Computed values

In4PAsSb2 in P3m1 (-1.5% biaxial strain in the (0001) plane) was studied in MACE-MPA-0+D3(BJ) (machine-learned potential), where its atomic volume equals 30.2 Å³ per atom.

Within GGA-PBEsol, MgZn5O6 in R3 (-1.5% biaxial strain in the (10-10) plane) is found to have an atomic volume of 11.7 Å³ per atom.

Lu2Mn5Zn12 in R-3m was studied in GGA-PBE, where its atomic volume equals 15.5 Å³ per atom.

Within GGA-PBEsol, Ti2Mo2CN in Imm2 (ε_biax = +0.8% in the (100) plane) is found to have an atomic volume of 12.4 Å³ per atom.

Zn2SeTe in P3m1 (at 8 gigapascals) was studied in Stillinger-Weber (force field), where its atomic volume equals 23.6 Å³ per atom.

Within PET-OMat-S (machine-learned potential), HfMoSi in F-43m is found to have an atomic volume of 19.6 Å³ per atom.

Within GGA-PBEsol, GaAl2Sb3 in I-4m2 (ε_[001] = -1%, uniaxial) is found to have an atomic volume of 29.0 Å³ per atom.

TaMoN2 in P3m1 was studied in PET-OMAD-S (machine-learned potential), where its atomic volume equals 12.2 Å³ per atom.

Within GGA-PBEsol, indium monosulfide in P63mc is found to have an atomic volume of 26.7 Å³ per atom. As measured, InS (Pnnm) has a volume of 23.29 Å³/atom (diffraction).

Mg6Cd2CN in P4/mmm was studied in GGA-PBE, where its atomic volume equals 17.3 Å³ per atom.

Nb2CIn MAX phase was studied in r2SCAN+SOC, where its atomic volume equals 15.8 Å³ per atom.

Within GGA-PBE, MgPb in R-3m is found to have an atomic volume of 26.9 Å³ per atom.

K2SbNbO6 in Pmm2 was studied in PET-OMat-S (machine-learned potential), where its atomic volume equals 13.3 Å³ per atom.

TlAlF4 in P4/mmm was studied in DFT-LDA, where its atomic volume equals 13.3 Å³ per atom. Experimentally, it has a volume of 13.87 Å³/atom (diffraction).

pyrophanite (MnTiO3) in R-3 (-4.5% biaxial strain in the (0001) plane) was studied in GGA-PBEsol, where its atomic volume equals 10.1 Å³ per atom. Experimentally, unstrained MnTiO3 (R-3) has a volume of 10.89 Å³/atom (diffraction).

Within PET-OMat-S (machine-learned potential), Ni2CuZn3 in P4/mmm is found to have an atomic volume of 12.3 Å³ per atom.

Within PBE+U, Ba5Ta2V2O15 in P-3m1 is found to have an atomic volume of 14.1 Å³ per atom.

In4AlGa3N7P in Pm was studied in GFN1-xTB (tight binding), where its atomic volume equals 15.9 Å³ per atom.

NbWO4 in Pmn21 (ε_biax = +1.2% in the (001) plane) was studied in GGA-PBE, where its atomic volume equals 11.8 Å³ per atom.

TiZrSi4 in Amm2 was studied in DFT-LDA, where its atomic volume equals 14.9 Å³ per atom.

SnSiGe2 in P3m1 (ε_biax = -0.75% in the (0001) plane) was studied in GGA-PBEsol, where its atomic volume equals 24.4 Å³ per atom.

Fe6CoPt in P4/mmm was studied in GGA-PBE, where its atomic volume equals 12.3 Å³ per atom.

Within PBE+D3, Au4NF in P-43m (at 2.5 GPa) is found to have an atomic volume of 18.5 Å³ per atom.

CuIn in Imma was studied in vdW-DF-C09, where its atomic volume equals 17.4 Å³ per atom.